Ga2ScAlO6 in #8 by SevenNet-l3i5 (machine-learned potential) → formation enthalpy -2.54 eV per atom
GeS2 in #137, two-dimensional crystal, 4-layer stack by LDA → E_vac − E_CBM 4.28 eV
In4AlGaP3As3 in Cm by PET-OMat-S (machine-learned potential) → longitudinal wave velocity of the polycrystalline aggregate 4.602 km/s, transverse wave speed c_T in a polycrystalline solid 2.579 km/s, Debye temperature derived from elastic moduli 288.5 K
β-Ge3N4 in #176, S substituting for N (SN) (site 1 of 2), site fraction 1/16 by PBE → unit cell dimension a 8.261 Å, c-axis length 3.193 Å, average distance from the impurity site to the 3 nearest atoms 2.317 Å, volume change per atom 4.829 %
NbAsP in #12, Cl substituting for P (ClP), site fraction 1/12 by MACE-MPA-0 (machine-learned potential) → substitutional energy 0.69 eV
SnMoS4 in #59, two-dimensional crystal, number of layers: 1 by PBE+D3(BJ) → cleaving energy 0.46 J/m^2
hexagonal La2O3 in P-3m1, neutral La vacancy, under +1.5% of biaxial strain in the (0001) plane, 30-atom cell by PBE → total spin magnetic moment of the cell 2.996 Bohr magnetons, max. atomic spin moment m_s 0.263 Bohr magnetons
CrOCl, sheet by vdW-DF-C09 → E_vac − E_CBM 4.79 eV
antifluorite Li2Se, (110) slab, 8.5 Å thick film by RPBE (remark: doubtful: it includes the strain energy of another functional's geometry) → specific surface energy 0.45 J/m^2
MgCdHg3S5 in Imm2, (100) surface, 8.3 Å film by r2SCAN+D4 → E_vac − E_CBM 4.56 eV
ZrSiSe in #129, P substituting for Se (PSe), site fraction 1/8 by PBEsol → unit cell dimension a 3.593 Å, c-axis length 8.265 Å, average distance from the impurity site to the 4 nearest atoms 2.660 Å, volume change per atom -0.935 %
CsCl-type TiRu, neutral vacancy on the Ti sublattice (VTi), 32 atoms/cell by PBE → mean outward displacement of first-shell atoms from the defect site 0.024 Å, maximum atomic displacement in the host lattice 0.080 Å
Ga2TeSe in #160, two-dimensional crystal, 3-layer stack by HSE06@PBE → computed E_gap 1.12 eV; vs experimental value: GaTe0.5Se0.5 (alloy, monoclinic, C2/m): band gap = 1.8 eV (nanostructure, photoluminescence)
Na4SeO5 in #2 by PBE → crystallographic density D_x 3.259 g/cm^3, avg. NN distance r_NN 1.998 Å, unit cell dimension a 5.614 Å, b 5.708 Å, c-axis length 8.824 Å, mean interatomic distance between selenium and its 6 nearest neighbouring atoms 2.004 Å
SrCa3O4 in #166, (11-20) slab, 3.4 Å thick film by PBE → ionisation energy 3.57 eV
stishovite (SiO2) in #136 by PBE+D4 (remark: doubtful: it includes the strain energy of another functional's geometry) → formation enthalpy -2.71 eV per atom; vs experimental value: formation enthalpy = -874.4 kJ/mol (stishovite, 298 K)